Calculated properties

According to vdW-DF-C09, monoclinic PNO [Cc] has a cell volume per atom of 11.8 Å^3/atom.
According to rev-vdW-DF2, SrGeO3 [Pm-3m] has a ΔEf of -2.43 eV atom⁻¹.
At the r²SCAN level, Mg2Zn3Se3S2 [Cm] shows a cell volume per atom of 22.7 Å^3/atom.
According to GW (G0W0@HSE06), ZnWO4 [P2/c] (+2.4% uniaxial strain along [001]) has a calculated electronic band gap of 4.90 eV.
At the DFT-LDA level, orthorhombic Ca2SiO4 [Fddd] shows an effective mass of electrons of 0.49 mₑ.
According to HSE, Ba3Ca2SnS6 [C2] (remark: doubtful) has a mh* (harmonic average over directions) of 1.151 mₑ.
At the r²SCAN level, In2Al2As3Sb [R3m] (+2% uniaxial strain along [1-100]) shows an average strain perpendicular to the loading direction of -0.490 %.
At the r²SCAN level, monoclinic Be2SnGeBi2As2 [C2] shows a mean distance d_avg of the 4 nearest atoms from the Bi site of 2.652 Å.
When unstrained VScO4 (I41/amd) is measured, the optical gap is 3.49 eV (77 K, lowest band of the luminescence excitation spectrum). According to TASK, scheelite-type VScO4 [I41/a] (-2% (110) biaxial strain) has a calculated direct gap Eg,dir of 2.851 eV.
According to r²SCAN, YWN3 [Pm] has a cell length a of 4.050 Å, a length of lattice vector b of 3.623 Å, a cell length c of 5.571 Å, a crystal density of 6.839 g/cc, a mean nearest-neighbour (NN) spacing of 1.950 Å and an angle β between the conventional lattice vectors a and c of 110.8 degrees.
According to vdW-DF3-opt2, Ta2WSnSe8 [P3m1] has a cell volume per atom of 22.5 Å^3/atom.
At the MACE-MPA-0 (machine-learned potential) level, cubic AlCuIrTi [F-43m] (remark: without LO-TO splitting) shows a highest optical phonon frequency at Γ of 286 cm-1.
At the r²SCAN level, orthorhombic MoTi2NbB4 [Amm2] (fixed NbW2MoB4 cell) shows an electron-phonon coupling parameter of 0.253 and an electron MFP at room temperature of 11.13 nm.
At the rigid-ion Morse (force field) level, orthorhombic ZnCaO2 [Cmcm] (remark: without LO-TO splitting) shows a highest optical phonon frequency at Γ of 763 cm-1.
At the DFT-LDA level, AlMn2B2 MAB phase shows a net magnetization of 0.13 μ_B/atom.
According to HSE, tetragonal NiPt2Fe [P4/mmm] (-0.75% uniaxial deformation along [001]) has a calculated electronic band gap of 0.00 eV.
At the PBEsol+SOC level, cubic WV4Mn [F-43m] shows a net magnetization of 0.28 μ_B/atom.
At the DFT-LDA level, Ge3SeTe2 [P3m1] (+2.4% biaxial strain in the (0001) plane) (remark: without LO-TO splitting) shows a highest optical phonon frequency at Γ of 180 cm-1.
At the AM05 level, SrNi2Al3 [P6/mmm] shows a calculated electronic band gap of 0.00 eV.
According to GW (G0W0@PBE), cubic RhMn3 [Pm-3m] has a calculated electronic band gap of 0.00 eV.
At the SevenNet-l3i5 (machine-learned potential) level, trigonal ZnCdSnO3 [P-3m1] (remark: without LO-TO splitting) shows a highest optical phonon frequency at Γ of 438 cm-1.
At the r²SCAN level, trigonal Cd2SrH6 [P-31m] shows a mean high-frequency relative permittivity of 4.593 and a long-wavelength index of refraction (isotropic average) of 2.143.
When CaSiF6 (tetragonal) is measured, the formation enthalpy is -2824 kJ/mol (298.15 K). At the r2SCAN+D3(BJ)-ATM level, rhombohedral CaSiF6 [R-3] shows a ΔEf of -3.79 eV atom⁻¹.
According to GGA-PBEsol, rhombohedral MoNbV2C3 [R3m] has an elastic constant C33 of 496.1 GPa, an elastic constant C44 of 84.65 GPa, an isotropic Poisson ratio (VRH) of 0.305, a polycrystalline longitudinal sound velocity of 7.792 km/s, a shear sound speed (polycrystalline) of 4.131 km/s and a Debye temperature from elastic constants of 625.5 K.
At the PET-MAD-S 1.6 (machine-learned potential) level, HfMoGa [Imma] shows a ΔEf of -0.36 eV atom⁻¹.
At the HSE level, hexagonal Al2SrAs2 [P63/mmc] shows a calculated direct gap Eg,dir of 1.364 eV.
According to GGA-PBEsol, tetragonal GaAuSe2 [P42/m] has a cell volume per atom of 29.2 Å^3/atom.
According to HSE, orthorhombic Ti4C3Si [Pmm2] has a ΔEf of -0.35 eV atom⁻¹.
According to r²SCAN, monoclinic NbTaSnS6 [Cm] has a cell volume per atom of 24.3 Å^3/atom.
At the rigid-ion Morse (force field) level, rhombohedral TiBaO3 [R3m] (+2.25% uniaxial deformation along [11-20]) (remark: doubtful) shows an energy relative to the unstrained structure of 4.419 meV per atom and a uniaxial stress σ (positive in tension) of 4.819 GPa.
At the r2SCAN+rVV10 level, trigonal SnHfSSe3 [P3m1] (at 1.5 GPa) (remark: without LO-TO splitting) shows a highest optical phonon frequency at Γ of 305 cm-1.
At the r²SCAN level, InGa3AlSb5 [R3m] (+2% biaxial strain in the (0001) plane, other dimensions held) shows a min. optical phonon freq. at Γ (imag. as negative) of 32.01 cm-1.